* orthorhombic aluminium oxychloride (space group Pmmn): HSE06 cell volume per atom 16.9 Å³ per atom; vs experimental value: volume 16.71 Å³/atom (diffraction)
* spinel Er2CdS4, geometry optimized with r2SCAN: CAM-B3LYP (remark: 4f levels left out) calculated energy gap 4.82 eV; vs experimental value: band gap 1.8 eV (spinel)
* In2BP3O12 (space group P63/m): optB88-vdW formation energy from the elements -2.23 eV/atom
* chalcopyrite AGSe (space group I-42d): optB86b-vdW K0 54 GPa; vs experimental value: bulk modulus 65 GPa (chalcopyrite)
* cubic perovskite barium zirconate: RPBE (remark: the highest of several) ωLO(q → 0) 638 cm^-1
* orthorhombic cadmium stannate: revPBE+D3 cell volume per atom 12.9 Å³ per atom; vs experimental value: volume 12.51 Å³/atom (diffraction)
* orthorhombic Cs2CuNbSe4 (space group Fddd), structure from r2SCAN with the rVV10 vdW correction: CAM-B3LYP calculated Eg^dir 5.61 eV
* tetragonal tungsten disilicide (space group I4/mmm): vdW-DF3-opt2 cell volume per atom 13.6 Å³ per atom; vs experimental value: volume 13.48 Å³/atom (diffraction)
* AlB2-type tantalum diboride (space group P6/mmm): rVV10 cell volume per atom 9.3 Å³ per atom; vs experimental value: volume 8.98 Å³/atom (diffraction)
* CsCl-type TmAu (space group Pm-3m): PBEsol formation energy from the elements -0.91 eV/atom
* tetragonal BaLa2ZnO5 (space group I4/mcm): PBE+D3 (remark: of the electrons alone, at long wavelengths) optical index n 2.20, refractive index anisotropy (Δn) 0.0273
* D019 yttrium trialuminide (space group P63/mmc): r2SCAN+D3 formation energy from the elements -0.47 eV/atom; vs experimental value: formation enthalpy -186 kJ/mol (give or take 0.019, at 298 K, by high-temperature Calvet calorimetry)